Calculated properties

We ran DFT-HSE06 on Bi1 In1 O3 in Pna2₁ (+1.5% isotropic strain within the (010) plane) (remark: without LO-TO splitting) and found that its highest zone-center phonon frequency is 598 cm⁻¹.
We ran DFT-HSE06 on Au1 Cs1 F5 in C2/m (remark: without LO-TO splitting) and found that its highest zone-center phonon frequency is 615 cm⁻¹.
When Ba1 S1 in R3m is calculated with DFT-r2SCAN (remark: without LO-TO splitting), the highest zone-center phonon frequency is 243 cm⁻¹. Experiment gives Ba1 S1 (Fm-3m) a highest zone-centre phonon of 150 cm⁻¹ (infrared reflection TO mode).
We ran DFT-HSE06 on Ca1 Cd2 Se4 Zn1 in R3m (at 2 GPa) (remark: without LO-TO splitting) and found that its highest zone-center phonon frequency is 269 cm⁻¹.
We ran WC on HfAuCu4 in F-43m (at 8 GPa) (remark: without LO-TO splitting) and found that its highest zone-center phonon frequency is 393 cm⁻¹.
We ran DFT-PBEsol on Ce1 Cu1 O1 S1 in P4/nmm (remark: without LO-TO splitting) and found that its highest zone-center phonon frequency is 472 cm⁻¹.
When Ca1 Ge4 Ir4 Sr1 in Cmmm is calculated with DFT-PBEsol (remark: without LO-TO splitting), the highest zone-center phonon frequency is 269 cm⁻¹.
When LiRh in P-6m2 is calculated with DFT-HSE06 (remark: without LO-TO splitting), the highest zone-center phonon frequency is 428 cm⁻¹.
We ran PET-OMAD-S (machine-learned potential) on Pb3 S2 Se1 in P3̄m1 (remark: without LO-TO splitting) and found that its highest zone-center phonon frequency is 205 cm⁻¹.
When L12 TiPd₃ in Pm3̄m is calculated with MACE-MPA-0 (machine-learned potential) (remark: without LO-TO splitting), the highest zone-center phonon frequency is 215 cm⁻¹.
We ran MACE-MPA-0 (machine-learned potential) on Cd1 Pb2 Se4 Sn1 in R3m (remark: without LO-TO splitting) and found that its highest zone-center phonon frequency is 165 cm⁻¹.
When SrCaCuGa in R3m is calculated with DFT-PBEsol (remark: without LO-TO splitting), the highest zone-center phonon frequency is 197 cm⁻¹.
We ran DFT-HSE06 on Cs3 F4 Tl1 in R3m (+2% isotropic strain within the (0001) plane) (remark: without LO-TO splitting) and found that its highest zone-center phonon frequency is 202 cm⁻¹.
We ran HISS on Zn1 Zr5 in P6̄2m (remark: without LO-TO splitting) and found that its highest zone-center phonon frequency is 217 cm⁻¹.
We ran AM05 on Ga2 N4 Sc1 Y1 in P4mm (remark: without LO-TO splitting) and found that its highest zone-center phonon frequency is 770 cm⁻¹.
We ran DFT-PBEsol on As1 Ga3 In1 P3 in R3m (remark: without LO-TO splitting) and found that its highest zone-center phonon frequency is 366 cm⁻¹.
When CaMgVI6 in P312 (-1% biaxial strain in the (0001) plane) is calculated with HSE06+D3 (remark: without LO-TO splitting), the highest zone-center phonon frequency is 234 cm⁻¹.
We ran DFT-PBEsol on Ba1 S1 Se2 in P4̄2₁m (uniaxial [100] strain of -1%) (remark: without LO-TO splitting) and found that its highest zone-center phonon frequency is 353 cm⁻¹.
We ran DFT-PBEsol on Ag1 Au1 I2 in C2/m (remark: without LO-TO splitting) and found that its highest zone-center phonon frequency is 203 cm⁻¹.
We ran DFT-HSE06 on AgRuAu2 in I-4m2 (remark: doubtful: the run may have ended in a false, metastable or unconverged electronic or spin state; without LO-TO splitting) and found that its highest zone-center phonon frequency is 148 cm⁻¹.
We ran DFT-HSE06 on Pt5 Rh1 in Cmmm (-1.5% isotropic strain within the (010) plane) (remark: without LO-TO splitting) and found that its highest zone-center phonon frequency is 209 cm⁻¹.
When GaAs in P42/mnm (+2.4% biaxial strain in the (001) plane) is calculated with DFT (LDA) (remark: without LO-TO splitting), the highest zone-center phonon frequency is 277 cm⁻¹. Experiment gives unstrained GaAs (F-43m) a highest zone-centre phonon of 269.1 cm⁻¹ (polycrystal, 295 K, micro-Raman).
When Br3 I1 Nb2 O2 in P1 (+3% strain along [010], no Poisson relaxation) is calculated with CHGNet 0.3.0+D3(BJ) (machine-learned potential) (remark: without LO-TO splitting), the highest zone-center phonon frequency is 394 cm⁻¹.
When Hf2 N6 Ta1 Zr3 in R32 is calculated with DFT-PBEsol (remark: without LO-TO splitting), the highest zone-center phonon frequency is 657 cm⁻¹.
We ran DFT (LDA) on ordered InAs₀.₈Sb₀.₂ in R3m (remark: without LO-TO splitting) and found that its highest zone-center phonon frequency is 224 cm⁻¹.
When Co1 I1 O6 Sr1 in P312 (at the lattice parameters of SrRhO₆I) is calculated with DFT-r2SCAN (remark: without LO-TO splitting), the highest zone-center phonon frequency is 674 cm⁻¹.
We ran DFT-PBEsol on Al1 F6 Rb2 in P3̄m1 (remark: without LO-TO splitting) and found that its highest zone-center phonon frequency is 554 cm⁻¹.
We ran DFT-r2SCAN on Mg8 S1 Se1 Te6 in Pm (+2% strain along [010], no Poisson relaxation) (remark: without LO-TO splitting) and found that its highest zone-center phonon frequency is 303 cm⁻¹.
We ran DFT (LDA) on Ca1 Cs1 I6 La1 in P312 (remark: doubtful: it relaxed to a cell whose proportions differ from the given one's by over 8%; without LO-TO splitting) and found that its highest zone-center phonon frequency is 200 cm⁻¹.
We ran MACE-MPA-0+D3(BJ) (machine-learned potential) on TiSi2C3 in I-4m2 (remark: without LO-TO splitting) and found that its highest zone-center phonon frequency is 676 cm⁻¹.
When Mg4 Sn1 Te5 in Immm is calculated with PET-OMAD-S (machine-learned potential) (remark: without LO-TO splitting), the highest zone-center phonon frequency is 222 cm⁻¹.
When Ga2Al3N5 in I4/mmm is calculated with DFT-r2SCAN (remark: without LO-TO splitting), the highest zone-center phonon frequency is 801 cm⁻¹.